At the PBEsol level, rhombohedral Ge3Si3N8 (space group #146) (remark: without LO-TO splitting) shows a highest optical phonon frequency at Γ of 902 cm^-1. According to PBE+D3(BJ), trigonal PtPb2 (space group #164) (remark: without LO-TO splitting) has a highest optical phonon frequency at Γ of 116 cm^-1. At the LDA level, CuPt-ordered In2PAs (space group R3m) (+0.5% uniaxial strain along [0001]) (remark: without LO-TO splitting) shows a highest optical phonon frequency at Γ of 309 cm^-1. According to MACE-MPA-0 (machine-learned potential), cubic La2VMnS6 (space group #225) (remark: not the ground state; without LO-TO splitting) has a highest optical phonon frequency at Γ of 357 cm^-1. According to PBEsol, CsCl-type AgLa (space group Pm-3m) (+2% biaxial strain in the (001) plane) (remark: without LO-TO splitting) has a highest optical phonon frequency at Γ of 104 cm^-1. According to MACE-MPA-0 (machine-learned potential), tetragonal Hg5Se4Te (space group #119) (+2% uniaxial strain along [001], other dimensions held) (remark: without LO-TO splitting) has a highest optical phonon frequency at Γ of 151 cm^-1. Measurements on unstrained SiO2 (P3221) find a highest zone-centre phonon of 1157 cm⁻¹ (1.5 K, infrared reflectivity fit). According to BKS (force field), alpha-quartz SiO2 (space group P3221) (-2% biaxial strain in the (0001) plane) (remark: without LO-TO splitting) has a highest optical phonon frequency at Γ of 1230 cm^-1. At the PBEsol level, rhombohedral Hg2SSe (space group #160) (remark: without LO-TO splitting) shows a highest optical phonon frequency at Γ of 244 cm^-1. According to WC, tetragonal Ba2ZrTe4 (space group #139) (remark: without LO-TO splitting) has a highest optical phonon frequency at Γ of 221 cm^-1. According to CHGNet 0.3.0 (machine-learned potential), CaSrO4 (space group I422) (-1.5% uniaxial strain along [001]) (remark: without LO-TO splitting) has a highest optical phonon frequency at Γ of 803 cm^-1. According to LDA, hexagonal SnMoS2Se2 (space group #187) (remark: without LO-TO splitting) has a highest optical phonon frequency at Γ of 363 cm^-1. According to MACE-MPA-0 (machine-learned potential), Ir2PtCuAl8 (space group C222) (remark: without LO-TO splitting) has a highest optical phonon frequency at Γ of 326 cm^-1. At the PET-OMat-S (machine-learned potential) level, MoIrSi (space group F-43m) (remark: without LO-TO splitting) shows a highest optical phonon frequency at Γ of 289 cm^-1. According to PET-OMAD-S (machine-learned potential), an ultrathin sheet of MoSSe (remark: without LO-TO splitting) has a highest optical phonon frequency at Γ of 431 cm^-1. According to MACE-MPA-0 (machine-learned potential), monoclinic MnCdZn2O4 (space group #6) (remark: without LO-TO splitting) has a highest optical phonon frequency at Γ of 488 cm^-1. According to PBEsol, cubic Na2Cd3S4 (space group #215) (remark: without LO-TO splitting) has a highest optical phonon frequency at Γ of 332 cm^-1. At the PET-OMAD-S (machine-learned potential) level, tetragonal LaScGe (space group #139) (remark: without LO-TO splitting) shows a highest optical phonon frequency at Γ of 226 cm^-1. According to PBEsol, GeSi3C4 (space group P3m1) (on the lattice of PbSi3C4) (remark: without LO-TO splitting) has a highest optical phonon frequency at Γ of 777 cm^-1. According to LDA, an ultrathin sheet of Sb2Te3 (+3% biaxial strain in its plane) (remark: without LO-TO splitting) has a highest optical phonon frequency at Γ of 168 cm^-1. At the PBE+D3(BJ) level, rhombohedral NiBr2 (space group #166) (+2.4% biaxial strain in the (0001) plane, other dimensions held) (remark: without LO-TO splitting) shows a highest optical phonon frequency at Γ of 197 cm^-1. According to PBE, cubic NaTaO3 (+1.5% uniaxial strain along [001]) (remark: without LO-TO splitting) has a highest optical phonon frequency at Γ of 565 cm^-1. According to CHGNet 0.3.0 (machine-learned potential), cubic K2WCuF6 (space group #225) (remark: without LO-TO splitting) has a highest optical phonon frequency at Γ of 513 cm^-1. At the PBE level, HfSnO4 (space group P-421m) (remark: without LO-TO splitting) shows a highest optical phonon frequency at Γ of 748 cm^-1. According to PET-MAD-S 1.6 (machine-learned potential), rhombohedral TlNbCGe (space group #160) (remark: without LO-TO splitting) has a highest optical phonon frequency at Γ of 619 cm^-1. According to revTPSS, B2 RuAl (space group #221) (+2.4% biaxial strain in the (001) plane) (remark: without LO-TO splitting) has a highest optical phonon frequency at Γ of 313 cm^-1. According to PET-OMat-S (machine-learned potential), fluorite-type CoSi2 (space group Fm-3m) (-1.5% biaxial strain in the (001) plane) (remark: without LO-TO splitting) has a highest optical phonon frequency at Γ of 344 cm^-1. At the MACE-MPA-0+D3(BJ) (machine-learned potential) level, SiS2-type BeCl2 (remark: without LO-TO splitting) shows a highest optical phonon frequency at Γ of 666 cm^-1. According to WC, tetragonal In2PN (space group #115) (at 2 GPa) (remark: without LO-TO splitting) has a highest optical phonon frequency at Γ of 438 cm^-1. At the MACE-MPA-0 (machine-learned potential) level, Cu2ZnHfSe4 (space group I-4) (remark: without LO-TO splitting) shows a highest optical phonon frequency at Γ of 223 cm^-1. According to r²SCAN, cubic CsRbO (space group #216) (remark: without LO-TO splitting) has a highest optical phonon frequency at Γ of 152 cm^-1. At the PBEsol level, trigonal Sn3S2Se (space group #164) (remark: without LO-TO splitting) shows a highest optical phonon frequency at Γ of 225 cm^-1. At the PET-OMat-S (machine-learned potential) level, rhombohedral CuBiTe2 (space group #160) (remark: without LO-TO splitting) shows a highest optical phonon frequency at Γ of 170 cm^-1.